DFT results

In experiments on unstrained C (P63/mmc), the volume is 8.82 Å³/atom (diffraction).
Task: estimate the GFN1-xTB (tight binding) result for graphite (C) (space group No. 194) (-0.5% equibiaxial strain in (0001)).
Answer: volume 8.5 Å³ per atom

Task: estimate the PBE result for Pb3SnTi2O9 (space group Pmm2) (+3.6% biaxial strain in the (010) plane, other dimensions held).
Answer: computed smallest direct gap 1.856 eV